SrAl4O7 in C2/c, -1.2% uniaxial strain along [100] | DFT-PBEsol | volume 13 Å³/atom; vs experimental value: unstrained SrAl4O7 (C2/c): volume = 13.03 Å³/atom (diffraction)